InSn₂Te₄ (P2/m) by MACE-MPA-0 (machine-learned potential) → ΔH_f -0.22 eV per atom
CuV₃N (Pm-3m) by PET-OMat-S (machine-learned potential) → longitudinal wave velocity of the polycrystalline aggregate 6.641 km/s, shear sound speed (polycrystalline) 2.922 km/s, θ_D from elastic constants 430.9 K
CeAs₅ (P2₁/m), at a pressure of 4.5 GPa by HISS → density of states within about 0.4 eV of the Fermi energy 0.151 states/eV per atom, largest local spin magnetic moment μ_spin 0.974 Bohr magnetons
ZnSr₂F₆ (I4/mmm) by DD-r2SCANH → calculated minimum vertical band gap 10.97 eV, median optical transition energy 19.70 eV
HgRuBa₂O₆ (Fm-3m) by r2SCAN → net magnetization 0.20 μ_B/atom
Ru₂YGeP (I4mm) by HSE06 → density of states within about 0.2 eV of the Fermi energy 0.269 states/eV per atom
HfCdSi₂O₇ (C2) by optB86b-vdW (remark: doubtful: it includes the strain energy of another functional's geometry) → ΔH_f -2.89 eV per atom
In₂Sc₂YN₅ (R3m) by LAK → hole effective mass (harmonic mean over directions) 0.454 m₀
UIn3 (Pm-3m) by HISS (remark: not the ground state) → volume per atom 25.2 Å³ per atom [experiment: volume 24.35 Å³/atom (diffraction)]
Al₅Mo (P321) by r2SCAN → ΔH_f -0.27 eV per atom
VMg₂O₃ (Immm), uniaxial strain ε = +2% along [010] by PBEsol → hole effective mass (harmonic mean over directions) 2.035 m₀, largest local spin magnetic moment μ_spin 2.311 Bohr magnetons, ΔE vs. the undeformed cell 3.310 meV/atom, σ_uniaxial (tensile > 0) 5.756 GPa
Zn₅CdS₆ (R3), uniaxial strain ε = +3% along [11-20] by HSE06 → lattice parameter a 6.727 Å, unit-cell edge length c 18.95 Å, crystal density 4.153 g/cc, average nearest-neighbor distance ⟨d_NN⟩ 2.369 Å, distance from sulfur to the closest atom in its first coordination shell 2.341 Å, longest S bond length in the first coordination shell 2.532 Å
InCo₂Ge (Fm-3m) by WC → ΔH_f 0.05 eV per atom
Rh₃Zr₂Y₂ (R-3m), -1% equibiaxial strain in (0001) by r2SCAN → lattice parameter a 4.550 Å, unit-cell edge length c 24.91 Å, crystal density 7.461 g/cc, average nearest-neighbor distance ⟨d_NN⟩ 2.802 Å, distance from rhodium to the closest atom in its first coordination shell 2.742 Å, longest Rh bond length in the first coordination shell 3.433 Å
Y3RuZn3Ge2 (P-62m) by r2SCAN+SOC → ΔH_f -0.66 eV per atom
Ti₄HfN₅ (I4/mmm), uniaxial strain ε = +1.5% along [110] by r2SCAN → lattice parameter a 3.065 Å, unit-cell edge length c 21.49 Å, crystal density 7.241 g/cc, average nearest-neighbor distance ⟨d_NN⟩ 2.094 Å, distance from titanium to the closest atom in its first coordination shell 2.057 Å, longest Ti bond length in the first coordination shell 2.271 Å
Ca₂PH (P4/nmm) by HSE06 → crystal density 2.450 g/cc, average nearest-neighbor distance ⟨d_NN⟩ 2.399 Å, lattice parameter a 4.346 Å, unit-cell edge length c 8.046 Å, average distance from the P site to its 14 nearest neighbors 3.179 Å
AsO (C2/c), at a pressure of 3 GPa by rev-vdW-DF2 → m_e* 0.73 m₀
Cd3Hg2STe4 (R3m) by r2SCAN → calculated minimum vertical band gap 0.200 eV
Cr₄Ta₅ (I4/mmm), -3% equibiaxial strain in (110) by r2SCAN → calculated E_gap 0.00 eV
Cu4Zn2SnGeSe8 (C2), at 0.5 GPa by HSE06 → calculated minimum vertical band gap 1.032 eV
MnO (R-3m), -1.2% equibiaxial strain in (0001) by MACE-MPA-0 (machine-learned potential) (remark: doubtful) → ΔE vs. the undeformed cell 3.351 meV/atom, average of the two in-plane principal stresses (tension taken as positive) -3.853 GPa
SrNiAl2 (Cmcm) by MACE-MPA-0 (machine-learned potential) → bulk elastic modulus 55 GPa
ReNbS₄ (R3m) by PBEsol+DMFT → largest lasting magnetic moment of any d shell in the paramagnetic regime 0.197 Bohr magnetons, maximum short-time (τ = 0) d-shell moment 1.692 Bohr magnetons, quasiparticle mass renormalization 1.069
Ta8Cr (I4/mmm) by r2SCAN → density of states within about 0.2 eV of the Fermi energy 1.184 states/eV per atom, VRH shear modulus G 64.23 GPa, Hill-averaged Young's modulus 174.5 GPa, elastic constant C11 293.9 GPa, elastic constant C12 155.2 GPa, elastic constant C13 162.9 GPa
Bi₂Ca₂Sr₂Se (I4/mmm), at a pressure of 4 GPa by PBEsol → onset energy of strong light absorption (abs. coeff. 10/μm) 1.232 eV, optical reflectivity at a wavelength of 589 nm 42.53 %, refractive index at a wavelength of 589 nm 3.915, optical extinction coefficient at a wavelength of 589 nm 1.758, refractive index at a wavelength of 193 nm 0.966, optical extinction coefficient at a wavelength of 193 nm 1.522
GaAu₂Mg₂ (Immm) by r2SCAN → volume per atom 18.7 Å³ per atom
SrPtH4 (Immm), +3.38% shear strain between [001] and [100] by PET-OMat-S (machine-learned potential) → ΔE vs. the undeformed cell 0.490 meV/atom, shear stress 0.358 GPa
InYCO (R-3m) by SCAN+rVV10 → ΔH_f -1.38 eV per atom
Bi₂In₈AsP₃ (Pm) by HSE06 → ΔH_f -0.04 eV per atom
Nb3CrC3 (R3m), +1.5% biaxial strain in the (0001) plane by r2SCAN → lattice parameter a 3.144 Å, unit-cell edge length c 28.92 Å, crystal density 7.381 g/cc, average nearest-neighbor distance ⟨d_NN⟩ 2.153 Å, distance from niobium to the closest atom in its first coordination shell 2.184 Å, longest Nb bond length in the first coordination shell 2.275 Å
ReVMo₂S₈ (Imm2), +2.4% equibiaxial strain in (010) by r2SCAN+rVV10 (remark: doubtful: the gap is so narrow that the bands may be inverted) → m_e* 0.76 m₀